SiGe (space group R-3m), (0001) plane strained biaxially by -1% / DFT (PBEsol) (remark: without LO-TO splitting) / highest Γ-point phonon frequency: 471 cm^-1 [experiment: Si0.5Ge0.5 (diamond-type random alloy, Fd-3m): highest zone-centre phonon = 490 cm⁻¹ (film, 300 K, Raman scattering)]
CaSi6N8 (space group Imm2) / PET-OMat-S (machine-learned potential) (remark: without LO-TO splitting) / highest Γ-point phonon frequency: 1074 cm^-1
fluorite-type nickel disilicide / DFT-LDA (remark: without LO-TO splitting) / highest Γ-point phonon frequency: 336 cm^-1
Tl3BiCl6 (space group Fm-3m) / DFT-LDA (remark: without LO-TO splitting) / highest Γ-point phonon frequency: 285 cm^-1
W3TeO12 (space group Amm2) / PET-OMAD-S (machine-learned potential) (remark: without LO-TO splitting) / highest Γ-point phonon frequency: 1035 cm^-1
Mg3ZnO4 (space group P4/mmm), -3.6% [001] uniaxial strain / DFT (PBE) (remark: without LO-TO splitting) / highest Γ-point phonon frequency: 639 cm^-1
SrGaGeH (space group P3m1), +2% biaxial strain parallel to (10-10), zero out-of-plane strain / DFT (PBE) (remark: without LO-TO splitting) / highest Γ-point phonon frequency: 1064 cm^-1
TaVO4 (space group Pmmm) / PET-OMat-S (machine-learned potential) (remark: without LO-TO splitting) / highest Γ-point phonon frequency: 740 cm^-1
Ni2Cu3Al2 (space group R3m) / EAM (force field) (remark: doubtful: it relaxed to a cell whose proportions differ from the given one's by over 8%; without LO-TO splitting) / highest Γ-point phonon frequency: 280 cm^-1
CdZnSeTe (space group R3m), +1.5% uniaxial strain along [1-100], other dimensions held / DFT (PBEsol) (remark: without LO-TO splitting) / highest Γ-point phonon frequency: 203 cm^-1
ScInN2 (space group R-3m), under 4 GPa pressure / r2SCAN meta-GGA (remark: without LO-TO splitting) / highest Γ-point phonon frequency: 615 cm^-1
Al4PAs3 (space group Amm2) / MACE-MPA-0 (machine-learned potential) (remark: without LO-TO splitting) / highest Γ-point phonon frequency: 378 cm^-1
GaAlBN3 (space group P3m1), at 7.5 GPa / DFT (PBEsol) (remark: without LO-TO splitting) / highest Γ-point phonon frequency: 1106 cm^-1
rutile ferrous fluoride (space group P4_2/mnm) / r2SCAN meta-GGA (remark: without LO-TO splitting) / highest Γ-point phonon frequency: 508 cm^-1 [experiment: highest zone-centre phonon = 494 cm⁻¹ (Raman)]
nickeline (NiAs) (space group P63/mmc), -3% biaxial strain in the (0001) plane / DFT (PBEsol) (remark: without LO-TO splitting) / highest Γ-point phonon frequency: 261 cm^-1
NaTaS3 (space group Amm2) / PET-OMat-S (machine-learned potential) (remark: without LO-TO splitting) / highest Γ-point phonon frequency: 421 cm^-1
InSb (space group F-43m), on the lattice of GaSb / PBEsol+D3(BJ) (remark: without LO-TO splitting) / highest Γ-point phonon frequency: 232 cm^-1 [experiment: unstrained InSb (zincblende, F-43m): highest zone-centre phonon = 179.6 cm⁻¹ (300 K, polarized micro-Raman)]
BaHg (space group Pm-3m) / optB86b-vdW (remark: without LO-TO splitting) / highest Γ-point phonon frequency: 76 cm^-1
WSSe, 2D form, uniaxial strain of +2% in the sheet plane, transverse to the shortest primitive vector / GFN1-xTB (tight binding) (remark: without LO-TO splitting) / highest Γ-point phonon frequency: 408 cm^-1
rutile SnO2 (space group P42/mnm), -2.4% biaxial strain in the (110) plane / rigid-ion Morse (force field) (remark: without LO-TO splitting) / highest Γ-point phonon frequency: 912 cm^-1 [experiment: unstrained SnO2 (P42/mnm): highest zone-centre phonon = 781 cm⁻¹ (Raman)]
tantalum(V) oxide (space group Cmmm), (100) plane strained biaxially by -1% / DFT (PBEsol) (remark: without LO-TO splitting) / highest Γ-point phonon frequency: 873 cm^-1
wurtzite GaN (space group P63mc), +1% uniaxial strain along [1-100] / Stillinger-Weber (force field) (remark: without LO-TO splitting) / highest Γ-point phonon frequency: 864 cm^-1 [experiment: unstrained GaN (P63mc): highest zone-centre phonon = 692 cm⁻¹ (300 K, inelastic x-ray scattering)]
2H-lead diiodide, (0001) plane strained biaxially by +3% / DFT-LDA (remark: without LO-TO splitting) / highest Γ-point phonon frequency: 108 cm^-1 [experiment: PbI2 (P-3m1): highest zone-centre phonon = 93.97 cm⁻¹ (film, Raman spectroscopy)]
Ga4Al3N4As3 (space group Cm) / MACE-MPA-0 (machine-learned potential) (remark: doubtful: it relaxed to a cell whose proportions differ from the given one's by over 8%; without LO-TO splitting) / highest Γ-point phonon frequency: 547 cm^-1
SnW2O8 (space group Cmmm) / CHGNet 0.3.0 (machine-learned potential) (remark: without LO-TO splitting) / highest Γ-point phonon frequency: 839 cm^-1
indium(II) telluride-II, under 2 GPa pressure / PET-OMat-S (machine-learned potential) (remark: without LO-TO splitting) / highest Γ-point phonon frequency: 82 cm^-1
CaRuO2S (space group P4/mmm) / MACE-MPA-0 (machine-learned potential) (remark: without LO-TO splitting) / highest Γ-point phonon frequency: 634 cm^-1
MgCoTe2 (space group P-4m2) / MACE-MPA-0 (machine-learned potential) (remark: not the ground state; without LO-TO splitting) / highest Γ-point phonon frequency: 225 cm^-1
zirconium mononitride (space group P6_3/mmc), -1.5% biaxial strain parallel to (0001), zero out-of-plane strain / DFT (PBE) (remark: without LO-TO splitting) / highest Γ-point phonon frequency: 634 cm^-1
InAlSb2 (space group P3m1), strained +5.4% in shear between [11-20] and [0001] / DFT (PBEsol) (remark: without LO-TO splitting) / highest Γ-point phonon frequency: 303 cm^-1
CaMg2Bi2 (space group P-3m1), +1% biaxial strain parallel to (0001), zero out-of-plane strain / DFT (PBEsol) (remark: without LO-TO splitting) / highest Γ-point phonon frequency: 229 cm^-1
LiSi2 (space group P-3m1) / MACE-MPA-0 (machine-learned potential) (remark: without LO-TO splitting) / highest Γ-point phonon frequency: 427 cm^-1